Formula & Space group & Case & experiment & Method & Remark & Computed smallest direct gap [eV] \\
\hline
ThOSe & P4/nmm & cell parameters taken from ThOTe & unstrained ThOSe (P4/nmm): band gap = 1.65 eV (single crystal, single-crystal optical absorption) & WC & - & 1.021 \\
ordered Cd$_{0.5}$Hg$_{0.5}$ZrS$_{3}$ & R32 & (0001)-plane biaxial strain: +1.6% & - & GGA-PBEsol & - & 0.987 \\
GeS2 & - & sheet, +3% uniaxial strain in its plane, at right angles to a shortest lattice vector & - & HSE06@PBE & - & 2.600 \\
Zn$_{3}$As$_{2}$ & Ia$\bar{3}$ & +2% biaxial strain in (001), no Poisson relaxation & unstrained Zn3As2 (I41/acd): band gap = 1.0 eV & B3LYP & doubtful: the step to a band edge, which was taken from another method's bands, may not hold here & 1.228 \\
ordered Cd$_{0.5}$Zn$_{0.5}$SnO$_{3}$ & R3 & - & - & HSE & - & 2.794 \\
ordered Al$_{0.75}$In$_{0.25}$P & P$\bar{4}$3m & - & - & GGA-PBE & - & 1.803 \\
Zn2SSe & P3m1 & -3.6% biaxial strain in the (0001) plane & - & GGA-PBEsol & - & 1.224 \\
Ti3GeO8 & Pm & - & - & HSE & - & 4.877 \\